Simulation summary

zinc blende Si0.5Sn0.5 by r²SCAN (remark: doubtful: it includes the strain energy of another functional's geometry) => energy relative to the Cm structure -9.06 meV/atom
HgCd3S3Se (space group P3m1), at the lattice parameters of HgZn3S3Se by GGA-PBE => lowest optical phonon at the zone centre (negative if imaginary) -30.35 cm⁻¹
NaLi2F3 (sodium lithium fluoride) (space group Immm), external pressure of 4.5 GPa by GGA-PBE => theoretical band gap 7.66 eV
In3NPAs (space group P3m1) by LAK => density of states within about 0.2 eV of the Fermi level 0.099 states/eV per atom
CsLiSnN2 (cesium lithium tin nitride) (space group P-4m2), (001) in-plane biaxial strain of -0.5% by r²SCAN => theoretical smallest direct gap 1.214 eV
BaPbZr2O6 (barium lead zirconium oxide) (space group Amm2) by GGA-PBEsol => electron effective mass 0.62 m_e
Ca2CoGe3 (calcium cobalt germanide) (space group P6/mmm) by GGA-PBE => lattice constant a 9.454 Å, lattice constant c 4.259 Å
WTe2 (tungsten telluride), two-dimensional structure, biaxial strain ε∥ = -1% by GGA-PBEsol => mean distance to the nearest neighbour 2.728 Å, height between the outermost atoms 4.192 Å, shortest distance from W to its first shell of neighbours 2.695 Å, longest distance from W to its first shell of neighbours 2.798 Å
ScInGe2Al2O8 (space group Pm), external pressure of 3 GPa by r²SCAN (remark: doubtful) => hole mass (harmonic mean over directions) 3.120 m_e
ordered In0.5Al0.5N (space group P3m1), +2% biaxial (0001) strain at constant perpendicular cell length by PBE+D3(BJ) => energy relative to the unstrained cell 11.25 meV/atom, mean in-plane stress, positive in tension 6.659 GPa
CsBrF6 (space group R-3) by PBE+D3(BJ) => theoretical smallest direct gap 3.968 eV
Ge4SSe3 (space group Pm) by rev-vdW-DF2 => electron effective mass 0.25 m_e
Na2Cd3Te4 (sodium cadmium telluride) (space group P-43m) by revPBE => electron effective mass 0.11 m_e
ordered CdS0.5Se0.5, two-dimensional structure by SevenNet-0 (machine-learned potential) => mean in-plane Young's modulus of the sheet 59.87 N/m
hexagonal diamond Si (space group P63/mmc), +0.5% biaxial strain in the (10-10) plane by GGA-PBEsol (remark: doubtful: the gap is so narrow that the bands may be inverted) => electron effective mass 0.27 m_e [experiment: unstrained Si (Fd-3m): electron mass 0.26 mₑ (a conductivity mass)]
MgSnO3 (magnesium tin oxide) (space group R3c), under uniaxial strain of -2% in the [0001] direction by rigid-ion Morse (force field) => energy relative to the unstrained cell 3.176 meV/atom, uniaxial stress, positive in tension -4.480 GPa
Ge by GFN1-xTB (tight binding) => volume 24.4 Å³/atom [experiment: volume 22.64 Å³/atom (298 K, diffraction)]
BeZn4S5 (beryllium zinc sulfide) (space group I-4m2) by GGA-PBE => theoretical band gap 2.41 eV
NaCl-type LaSe by GGA-PBEsol => density of states within about 0.2 eV of the Fermi level 0.509 states/eV per atom, mean Fermi velocity 8.402 10⁵ m/s, shear modulus (Hill average) 31.28 GPa, Young's modulus (Hill average) 82.75 GPa, elastic constant C11 194.1 GPa, elastic constant C12 19.59 GPa
Zr-Ti-Cr-Fe compound ZrTiCr2Fe2 (space group Amm2) by GGA-PBE => lattice constant a 8.143 Å, lattice constant b 4.898 Å, lattice constant c 8.292 Å, density 7.125 g/cm³, mean distance to the nearest neighbour 2.525 Å, shortest distance from Cr to its first shell of neighbours 2.353 Å
SnZnO2 (tin zinc oxide) (space group Aem2) by LDA (remark: doubtful: it includes the strain energy of another functional's geometry) => formation energy -1.44 eV/atom
Ba6ZrSnO2 (space group P4/mmm), +3% uniaxial strain along [001], other dimensions held by r²SCAN => density of states within about 0.2 eV of the Fermi level 1.176 states/eV per atom
hexagonal La2O2S (space group P-3m1), +0.75% biaxial strain in the (0001) plane by MACE-MPA-0 (machine-learned potential) => volume 20.1 Å³/atom [experiment: unstrained La2O2S (P-3m1): volume 19.70 Å³/atom (diffraction)]
ZrPtSi (zirconium platinum silicide) (space group F-43m), at the lattice parameters of TiPtSi by GGA-PBE (remark: without LO-TO splitting) => highest zone-center phonon 315 cm-1